Computed values

α-Cr2O3 by optB86b-vdW (remark: not the ground state) -> largest spin moment on one atom 2.859 μB; vs expt.: ordered moment = 2.48 μB (for Cr, by spherical neutron polarimetry)
Ca2CoAl3O8 (calcium cobalt aluminum oxide) (P21, #4) by PBE+U -> largest spin moment on one atom 3.030 μB
Cr2TeO6 (P42/mnm, #136), +1.5% biaxial strain in the (001) plane by r2SCAN (remark: not the ground state) -> largest spin moment on one atom 2.712 μB; vs expt.: unstrained Cr2TeO6 (P42/mnm): ordered moment = 2.45 μB (for Cr, 4.2 K)
intermetallic Mn2Ag3Ni3 (P-4m2, #115) by LDA -> largest spin moment on one atom 3.704 μB
KNaCrF5 (potassium sodium chromium fluoride) (Cmcm, #63) by r2SCAN -> largest spin moment on one atom 2.840 μB
Pb2FeNbO6 (Pmm2), spins ferromagnetic by PBEsol -> largest spin moment on one atom 3.293 μB; vs expt.: PbFe0.5Nb0.5O3 (alloy, rhombohedral perovskite, R3): ordered moment = 0.8 μB (polycrystal, for Fe, 77 K, neutron diffraction)
Na6Mn7O14 (sodium manganese oxide) (R-3, #148) by PBE+U -> largest spin moment on one atom 3.920 μB
BaSr3Mn4O12 (P-6m2) by r2SCAN -> largest spin moment on one atom 2.760 μB
RuPdGe (ruthenium palladium germanide) (P4/nmm, #129) by PBE (remark: doubtful) -> largest spin moment on one atom 0.143 μB
Na3Fe2F7 (sodium iron fluoride) (I4/mmm, #139) by PBE+U -> largest spin moment on one atom 3.760 μB
GdAg3B (Pm-3m) by PBEsol -> largest spin moment on one atom 6.793 μB
RbSrVO4 (rubidium strontium vanadium oxide) (P212121, #19) by PBE+U -> largest spin moment on one atom 0.000 μB